Computed values

r2SCAN predicts that Cu₆GeWS₈ (F4̄3m) has an enthalpy of formation of -0.48 eV/atom.

AMSET (on HSE06's bands) predicts that zirconium triselenide (ZrSe₃) (P2₁/m) has an electron drift mobility in the photodiode of 118.5 cm²/(V s) and a mobility μ_p of holes in the photodiode material of 80.8 cm²/(V s).

HSE06 predicts that MgHg4S5 (I-4) has a calculated direct band gap of 1.17 eV.

r2SCAN gives AlB2 (P6/mmm) a G of 125 GPa and a modulus of elasticity in tension of 309 GPa. When AlB2 (P6/mmm) is measured, the Young's modulus is 500 GPa (single crystal, platelets, tensile, in platelet plane).

r2SCAN predicts that Na₃BeAlSi₂O₈ (P2₁2₁2) has an enthalpy of formation of -2.83 eV/atom.

r²SCAN+rVV10 gives Ho₂Mg (I4/mmm) a spectral width of the hyperbolic region of 0.00 eV, a C* (CIE L*C*h) of 6, a L* of 79, a redness (a*) of 0.00, a b* value of -6 and a lowest plasma energy E_p over electric-field directions of 2.69 eV.

r2SCAN gives AcPt₂Zn₄ (P4₂/mnm) a G of 26 GPa and a modulus of elasticity in tension of 73 GPa.

r²SCAN+rVV10 gives CuGa2AsSe2 (I-4m2) an enthalpy of formation of -0.51 eV/atom.

r²SCAN+U gives Ca2CoTaO6 (P21/m) (no spin) a calculated direct band gap of 1.88 eV.

r2SCAN predicts that InTa₂Se₄ (Imm2) has an average volume per atom of 24.9 Å³ per atom.

r²SCAN+U gives the (11̄0) Gd₃CuO₆ surface (P1̄) a surface energy σ of 0.90 J/m2.

r2SCAN predicts that Pd₅Se₄ (P2₁/c) has an avg. imaginary dielectric constant from band-to-band transitions (800–2500 nm) of 43.2, a spectrally averaged (700–1350 nm) volume-normalised absorption of a small nanosphere in water of 5.2 μm² per μm³ and a spectrally averaged (400–700 nm) volume-normalised absorption of a small nanosphere in water of 24.5 μm² per μm³.

derived from AMSET without the carriers' screening of phonons (r²SCAN's bands fitted to HSE06's, with spin-orbit coupling), and from the phonons' Boltzmann equation (r²SCAN) predicts that Sr₃AlO₄F (I4/mcm) has a peak n-type ZT at 600 K with the lattice thermal conductivity scaled from 300 K of 0.062.

HSE06 predicts that RbPt4O8 (R-3m) has an average volume per atom of 17.5 Å³ per atom.

at 0 K, r²SCAN predicts that K5Na3Ta5Nb3O24 (P1) has a maximum r_ij^S of 68.62 pm/V, a max. n³r^S/ε (ε parallel to the field) of 9.28 pm/V and a clamped (n³r)_max of 720.7 pm/V.

r²SCAN+rVV10 gives Y₂Ir₂Sn (C2/c) an average volume per atom of 21.3 Å³ per atom.

r²SCAN+U predicts that Y₂MoO₆ (C2/c) has an average volume per atom of 12.7 Å³ per atom. As measured, it has a volume of 12.70 Å³/atom (diffraction).

r2SCAN gives LaPdP (P6₃/mmc) a calculated band gap of 0.00 eV.

r2SCAN predicts that La₄Cu₃Sb₈ (I4̄2m) has a spectral width of the hyperbolic region of 0.42 eV, a C* (CIE L*C*h) of 1, a L* of 71.2, a redness (a*) of 0.00, a b* value of -1 and a lowest plasma energy E_p over electric-field directions of 1.45 eV.

r2SCAN gives RbLa₂Ti₂TaO₁₀ (P4mm) a G of 34 GPa and a modulus of elasticity in tension of 92 GPa.

r2SCAN predicts that Sc₄GeS₂ (Cmcm) has a spectral width of the hyperbolic region of 0.00 eV, a C* (CIE L*C*h) of 2, a L* of 69, a redness (a*) of -1, a b* value of -1 and a lowest plasma energy E_p over electric-field directions of 1.98 eV.

r2SCAN gives ErMn3Fe3Sn6 (P6mm) an average volume per atom of 18.3 Å³ per atom.

r2SCAN predicts that 4H-Ag (P63/mmc) has a theoretical density of 10.35 g/cc, an energy above the convex hull of competing phases of 3 meV/atom, a cohesion energy of 2.87 eV/atom and a DOS at the Fermi level of 0.26 per eV per atom. In experiments on Ag (Fm-3m), the cohesive energy is 2.95 eV per atom (0 K). In experiments on Ag (cubic close-packed, Fm-3m), the density is 10.5 g/cm³.

HSE06 predicts that corundum-type In2O3 (R-3c) has an average volume per atom of 12.7 Å³ per atom. As measured, it has a volume of 12.61 Å³/atom (diffraction).

r2SCAN gives Heusler Fe2TiSn (Fm-3m) a K_0 of 132 GPa.

r2SCAN predicts that SnV₂O₆ (P4₂/mnm) has an average volume per atom of 10.5 Å³ per atom.

r2SCAN gives the (110) Zr₃WN₆ surface (Cmc2₁) a surface energy σ of 0.96 J/m2.

r²SCAN+D4 predicts that TiTeS (P2₁/m) has a K_0 of 26 GPa.

r2SCAN gives Na₃Pd₂O₄ (Cmcm) a highest magnetic moment on any atom of 0.25 Bohr magnetons, a J_s of 0.00 T and an E(lowest non-FM order) − E(FM) of -2 meV per magnetic atom.

r²SCAN+U+rVV10 gives ferric molybdate (Fe₂Mo₃O₁₂) (Pbcn) a highest magnetic moment on any atom of 4.02 Bohr magnetons, a J_s of 0.00 T and an E(lowest non-FM order) − E(FM) of -8 meV per magnetic atom. Experiment gives Fe2Mo3O12 (P21/c) an ordered moment of 4.34 μB (for Fe, neutron diffraction).

r2SCAN predicts that Sr₂ScF₇ (P2₁/c) has a theoretical density of 4.31 g/cc, an energy above the convex hull of competing phases of -28 meV/atom and a cohesion energy of 5.65 eV/atom.

r²SCAN+U, with HSE06's ε∞ gives Zn₂CoV₂O₈ (Cmce) a static relative permittivity of 11.8.